Computed values

We ran r²SCAN on Hf3Cr3C4 [P3m1] and found that its heat of formation is -0.4 eV per atom.
When Mn4InAlB4 [Cmmm] (spins ferromagnetic) is calculated with PBEsol, the heat of formation is -0.4 eV per atom.
When NaLaS2 [I4_1/amd] (relaxed from Fdd2) is calculated with SevenNet-0+D3(BJ) (machine-learned potential), the heat of formation is -2.0 eV per atom.
We ran PW91 on stishovite (SiO2) [P42/mnm] (remark: doubtful: it includes the strain energy of another functional's geometry) and found that its heat of formation is -2.6 eV per atom. Experimentally, SiO2 (P42/mnm) has a formation enthalpy of -874.4 kJ/mol (stishovite, 298 K).
When TaSbO5 [Pmma] is calculated with PBE, the heat of formation is -1.8 eV per atom.
When RhAuSn2 [P-3m1] is calculated with BLYP, the heat of formation is -0.3 eV per atom.
When HfMoN2 [P-3m1] is calculated with r²SCAN, the heat of formation is -1.0 eV per atom.
We ran PBE on Cu2SnS3 [Cc] and found that its heat of formation is -0.3 eV per atom. Experimentally, it has a formation enthalpy of -264 kJ/mol (from its formation enthalpy from sulphides).
We ran PBE on Ca3CdCu2O6 [P2/m] and found that its heat of formation is -1.7 eV per atom.
We ran PBEsol on CaCeFe2O6 [R32] and found that its heat of formation is -2.3 eV per atom.
When Na2Li2Se3S [P3m1] is calculated with PBE, the heat of formation is -0.8 eV per atom.
When CoFeTiO5 [Cm] is calculated with PBEsol, the heat of formation is -1.8 eV per atom.
When ordered CdS0.75Se0.25 [P3m1] is calculated with r2SCAN+D3(BJ)-ATM, the heat of formation is -0.8 eV per atom.
We ran LDA on SnTiO2Te [Pmm2] and found that its heat of formation is -1.6 eV per atom.
When Al3B5Sb8 [Pm] is calculated with r²SCAN (remark: doubtful: it includes the strain energy of another functional's geometry), the heat of formation is 0.4 eV per atom.
When Y2InGaS6 [P-6m2] is calculated with MACE-MPA-0 (machine-learned potential), the heat of formation is -1.2 eV per atom.